Simulation summary

| Compound | Symmetry | Functional | Result | experiment |
|---|---|---|---|---|
| YBCO (Ba2YCu3O7) | - | revPBE | isotropic shear modulus 48.8 GPa; Young's modulus of a randomly oriented polycrystal 125 GPa; aggregate Poisson's ratio 0.279; C$_{11}$ 195 GPa; C$_{12}$ 106 GPa; C$_{13}$ 49.3 GPa | shear modulus 63.1 GPa (corrected for porosity, extrapolated to 0 K, by ultrasonic pulse-echo measurement, on a polycrystal), Young's modulus 157.9 GPa (powder, 0 K, ultrasonic pulse-echo), Poisson's ratio 0.26 |
| Mg$_{7}$Si$_{4}$O$_{14}$(OH)$_{2}$ | C2 | vdW-DF3-opt2 | isotropic shear modulus 90.9 GPa; Young's modulus of a randomly oriented polycrystal 224 GPa; aggregate Poisson's ratio 0.233 | - |
| LiSrAlF$_{6}$ | P-31c | r2SCANh | isotropic shear modulus 32.5 GPa; Young's modulus of a randomly oriented polycrystal 83.8 GPa; aggregate Poisson's ratio 0.290; C$_{11}$ 107 GPa; C$_{12}$ 40.7 GPa; C$_{13}$ 49.3 GPa | Young's modulus 109 GPa (trigonal, 300 K) |
| ZnAl$_{2}$O$_{4}$ spinel | - | HSEsol | isotropic shear modulus 113 GPa; Young's modulus of a randomly oriented polycrystal 291 GPa; aggregate Poisson's ratio 0.282; C$_{11}$ 318 GPa; C$_{12}$ 174 GPa; C$_{13}$ 174 GPa | shear modulus 95.1 GPa (gahnite, Voigt-Reuss-Hill average, Brillouin scattering), Young's modulus 282 GPa (polycrystal), C11 295 GPa (spinel, single crystal, 298 K, Brillouin scattering), C12 163 GPa (spinel, single crystal, 298 K, Brillouin scattering) |
| Ca$_{2}$N | R-3m | HSEsol | isotropic shear modulus 16.3 GPa; Young's modulus of a randomly oriented polycrystal 42.7 GPa; aggregate Poisson's ratio 0.311; C$_{11}$ 112 GPa; C$_{12}$ 30.4 GPa; C$_{13}$ 5.1 GPa | - |
| diaspore (AlO(OH)) | Pnma | HSEsol | isotropic shear modulus 128 GPa; Young's modulus of a randomly oriented polycrystal 306 GPa; aggregate Poisson's ratio 0.197; C$_{11}$ 367 GPa; C$_{12}$ 99.9 GPa; C$_{13}$ 84.1 GPa | shear modulus 117.2 GPa (by Brillouin spectroscopy, on a single crystal) |
| TmZn | Pm-3m | OFR2 | isotropic shear modulus 40.5 GPa; Young's modulus of a randomly oriented polycrystal 103 GPa; aggregate Poisson's ratio 0.273; C$_{11}$ 110 GPa; C$_{12}$ 58.3 GPa; C$_{13}$ 58.3 GPa | shear modulus 38.1 GPa (single crystal, 300 K, Hill average of measured single-crystal elastic constants), Young's modulus 97 GPa (single crystal, 300 K, Hill average of measured single-crystal elastic constants), Poisson's ratio 0.27 (single crystal, 300 K, Hill average of measured single-crystal elastic constants), C11 103.03 GPa (300 K), C12 55.23 GPa (300 K) |
| CeNiC$_{2}$ | Amm2 | PBE0 | isotropic shear modulus 93.7 GPa; Young's modulus of a randomly oriented polycrystal 232 GPa; aggregate Poisson's ratio 0.239; C$_{11}$ 210 GPa; C$_{12}$ 80.8 GPa; C$_{13}$ 78.3 GPa | - |
| Mn$_{2}$SiO$_{4}$ olivine | - | PBE0 | isotropic shear modulus 51.7 GPa; Young's modulus of a randomly oriented polycrystal 137 GPa; aggregate Poisson's ratio 0.320; C$_{11}$ 164 GPa; C$_{12}$ 90.3 GPa; C$_{13}$ 83.2 GPa | shear modulus 53.1 GPa (single crystal, 295 K, Brillouin spectroscopy), Poisson's ratio 0.314 (olivine, single crystal, 298 K, Hill average of single-crystal constants, resonance) |
| KF | Fm-3m | DFT-LDA | isotropic shear modulus 21.2 GPa; Young's modulus of a randomly oriented polycrystal 54.7 GPa; aggregate Poisson's ratio 0.292; C$_{11}$ 96.3 GPa; C$_{12}$ 17.4 GPa; C$_{13}$ 17.4 GPa | shear modulus 16 GPa, Young's modulus 41 GPa, Poisson's ratio 0.28, C11 65.6 GPa (NaCl type, single crystal, 298 K), C12 15.2 GPa (cubic, single crystal, 295 K) |
| 2H-MoSe2 | P63/mmc | OFR2 | isotropic shear modulus 29.0 GPa; Young's modulus of a randomly oriented polycrystal 70.1 GPa; aggregate Poisson's ratio 0.208; C$_{11}$ 177 GPa; C$_{12}$ 43.3 GPa; C$_{13}$ 7.3 GPa | C11 191 GPa (single crystal, micro-Brillouin light scattering), C12 49 GPa (single crystal, micro-Brillouin light scattering) |
| SmScO3 | Pnma | RPBE | isotropic shear modulus 76.9 GPa; Young's modulus of a randomly oriented polycrystal 197 GPa; aggregate Poisson's ratio 0.279; C$_{11}$ 276 GPa; C$_{12}$ 102 GPa; C$_{13}$ 105 GPa | - |
| rock-salt LaTe | Fm-3m | HSEsol | isotropic shear modulus 24.3 GPa; Young's modulus of a randomly oriented polycrystal 65.0 GPa; aggregate Poisson's ratio 0.334; C$_{11}$ 168 GPa; C$_{12}$ 14.2 GPa; C$_{13}$ 14.2 GPa | - |
| L12 Cu3Au | Pm-3m | r2SCAN+D4 | isotropic shear modulus 54.4 GPa; Young's modulus of a randomly oriented polycrystal 147 GPa; aggregate Poisson's ratio 0.354; C$_{11}$ 210 GPa; C$_{12}$ 148 GPa; C$_{13}$ 148 GPa | C11 190.7 GPa (fcc, single crystal, ordered), C12 135 GPa (L1_2, single crystal, 298 K); Cu3Au (fcc, Fm-3m): Young's modulus 114.74 GPa (polycrystal) |
| clinopyroxene CaMgSi$_{2}$O$_{6}$ | - | HSEsol | isotropic shear modulus 72.8 GPa; Young's modulus of a randomly oriented polycrystal 181 GPa; aggregate Poisson's ratio 0.240; C$_{11}$ 215 GPa; C$_{12}$ 76.2 GPa; C$_{13}$ 60.5 GPa | shear modulus 67 GPa (Ca-pyroxene), Young's modulus 165 GPa (diopside, polycrystal, quasi-isotropic average), Poisson's ratio 0.26 (diopside, polycrystal, quasi-isotropic average) |
| CeVO$_{4}$ | I4$_{1}$/amd | PBE+U | isotropic shear modulus 40.3 GPa; Young's modulus of a randomly oriented polycrystal 106 GPa; aggregate Poisson's ratio 0.314; C$_{11}$ 170 GPa; C$_{12}$ 13.1 GPa; C$_{13}$ 67.2 GPa | - |
| orthorhombic ZnSb | Pbca | B3LYP | isotropic shear modulus 29.5 GPa; Young's modulus of a randomly oriented polycrystal 72.1 GPa; aggregate Poisson's ratio 0.223; C$_{11}$ 68.4 GPa; C$_{12}$ 25.9 GPa; C$_{13}$ 28.1 GPa | shear modulus 32.16 GPa (single crystal, 300 K, Hill average of ultrasonic elastic constants), Young's modulus 80.6 GPa (single crystal, 300 K, Hill average of ultrasonic elastic constants), Poisson's ratio 0.253 (single crystal, 300 K, Hill average of ultrasonic elastic constants) |
| B$_{4}$C | Cm | r2SCAN+D4 | isotropic shear modulus 216 GPa; Young's modulus of a randomly oriented polycrystal 502 GPa; aggregate Poisson's ratio 0.161 | B4C (R-3m): shear modulus 199 GPa (ceramic), Young's modulus 450 GPa, Poisson's ratio 0.18 (ceramic, hot-pressed, 99.5% dense) |
| cubic perovskite TlMnCl3 | Pm-3m | SCAN | isotropic shear modulus 20.0 GPa; Young's modulus of a randomly oriented polycrystal 51.6 GPa; aggregate Poisson's ratio 0.293; C$_{11}$ 71.4 GPa; C$_{12}$ 26.5 GPa; C$_{13}$ 26.5 GPa | - |
| hexagonal close-packed Zr | - | rev-vdW-DF2 | isotropic shear modulus 32.6 GPa; Young's modulus of a randomly oriented polycrystal 88.1 GPa; aggregate Poisson's ratio 0.350; C$_{11}$ 147 GPa; C$_{12}$ 67.8 GPa; C$_{13}$ 70.7 GPa | shear modulus 34.8 GPa, Young's modulus 95 GPa (298 K, commercial purity), Poisson's ratio 0.33 (α, hcp, polycrystal), C11 143.68 GPa (hcp, single crystal, 298 K), C12 72.8 GPa (hcp, single crystal, 298 K), C13 65.3 GPa (single crystal, 298 K) |
| cubic EuF$_{2}$ | - | vdW-DF2 | isotropic shear modulus 28.3 GPa; Young's modulus of a randomly oriented polycrystal 74.4 GPa; aggregate Poisson's ratio 0.315; C$_{11}$ 108 GPa; C$_{12}$ 46.6 GPa; C$_{13}$ 46.6 GPa | shear modulus 30.81 GPa (fluorite, 300 K, Hill average, ultrasonic pulse), Poisson's ratio 0.294 (fluorite, single crystal, 300 K, Hill average of single-crystal constants, ultrasonic pulse), C11 107.4 GPa (fluorite, single crystal, 300 K, ultrasonic), C12 43.4 GPa (fluorite, single crystal, 300 K, ultrasonic) |
| alpha-MoSi$_{2}$ | - | HSE | isotropic shear modulus 205 GPa; Young's modulus of a randomly oriented polycrystal 474 GPa; aggregate Poisson's ratio 0.157; C$_{11}$ 444 GPa; C$_{12}$ 123 GPa; C$_{13}$ 96.6 GPa | shear modulus 191 GPa, Young's modulus 407 GPa (ceramic, 5% porosity), Poisson's ratio 0.15 (single crystal, ultrasonic pulse echo at room temperature), C11 417 GPa, C12 104.2 GPa, C13 87.5 GPa (C11b, single crystal, 0 K values) |
| Li2B4O7 | I41cd | vdW-DF-cx | isotropic shear modulus 43.6 GPa; Young's modulus of a randomly oriented polycrystal 95.5 GPa; aggregate Poisson's ratio 0.0956; C$_{11}$ 129 GPa; C$_{12}$ -6.1 GPa; C$_{13}$ 23.1 GPa | C11 130.9 GPa (tetragonal), C12 1.5 GPa (tetragonal), C13 30 GPa (single crystal) |
| SrIn2As2 | P63/mmc | r2SCAN+D3 | isotropic shear modulus 33.5 GPa; Young's modulus of a randomly oriented polycrystal 83.0 GPa; aggregate Poisson's ratio 0.237; C$_{11}$ 99.6 GPa; C$_{12}$ 29.0 GPa; C$_{13}$ 29.4 GPa | - |
| CsMnBr$_{3}$ | P6$_{3}$/mmc | optB88-vdW | isotropic shear modulus 8.42 GPa; Young's modulus of a randomly oriented polycrystal 21.9 GPa; aggregate Poisson's ratio 0.300; C$_{11}$ 33.3 GPa; C$_{12}$ 12.1 GPa; C$_{13}$ 7.8 GPa | - |
| hcp Tc | P6$_{3}$/mmc | revPBE+D3 | isotropic shear modulus 157 GPa; Young's modulus of a randomly oriented polycrystal 405 GPa; aggregate Poisson's ratio 0.293; C$_{11}$ 538 GPa; C$_{12}$ 246 GPa; C$_{13}$ 191 GPa | shear modulus 124 GPa (hcp, polycrystal, 78 K), Young's modulus 328 GPa (hcp, polycrystal, 78 K), Poisson's ratio 0.31 (hcp) |
| delta-VN | - | GGA-PBE | isotropic shear modulus 156 GPa; Young's modulus of a randomly oriented polycrystal 402 GPa; aggregate Poisson's ratio 0.289; C$_{11}$ 608 GPa; C$_{12}$ 172 GPa; C$_{13}$ 172 GPa | shear modulus 159 GPa (isotropic average), Young's modulus 357 GPa (NaCl type); VN (Fm-3m): Poisson's ratio 0.256 (film, VRH average of measured elastic constants), C11 533 GPa (film, line-focus acoustic microscopy); VN (cubic, Fm-3m): C12 121 GPa (epitaxial single-crystal film on MgO(001), 1.2 um thick, SAW velocity directional variation) |
| L12 ScAl$_{3}$ | - | vdW-DF2 | isotropic shear modulus 61.0 GPa; Young's modulus of a randomly oriented polycrystal 145 GPa; aggregate Poisson's ratio 0.188; C$_{11}$ 164 GPa; C$_{12}$ 34.1 GPa; C$_{13}$ 34.1 GPa | shear modulus 68 GPa (L1_2, 298 K), Young's modulus 164.2 GPa (polycrystal, ultrasonic pulse echo), Poisson's ratio 0.201 |
| rock-salt PbTe | Fm-3m | r²SCAN | isotropic shear modulus 26.3 GPa; Young's modulus of a randomly oriented polycrystal 65.3 GPa; aggregate Poisson's ratio 0.241; C$_{11}$ 114 GPa; C$_{12}$ 5.9 GPa; C$_{13}$ 5.9 GPa | shear modulus 22 GPa (cubic, polycrystal, 293 K), Young's modulus 54.1 GPa (rock salt, ultrasonic sound velocity), Poisson's ratio 0.27 (cubic, polycrystal, 293 K), C11 107.2 GPa (single crystal, 298 K, adiabatic), C12 7.68 GPa (rock salt, single crystal) |
| NdB6 | Pm-3m | GGA-PBE | isotropic shear modulus 109 GPa; Young's modulus of a randomly oriented polycrystal 271 GPa; aggregate Poisson's ratio 0.242; C$_{11}$ 462 GPa; C$_{12}$ 31.7 GPa; C$_{13}$ 31.7 GPa | C11 469 GPa (single crystal, 200 K, ultrasonic), C12 73 GPa (single crystal, 200 K, ultrasonic) |
| YCrO$_{4}$ | I4$_{1}$/amd | HSE | isotropic shear modulus 51.5 GPa; Young's modulus of a randomly oriented polycrystal 137 GPa; aggregate Poisson's ratio 0.329; C$_{11}$ 220 GPa; C$_{12}$ 57.2 GPa; C$_{13}$ 89.1 GPa | - |
| rhombohedral PrAlO$_{3}$ | - | PBE0 | isotropic shear modulus 124 GPa; Young's modulus of a randomly oriented polycrystal 310 GPa; aggregate Poisson's ratio 0.248; C$_{11}$ 371 GPa; C$_{12}$ 139 GPa; C$_{13}$ 99.2 GPa | - |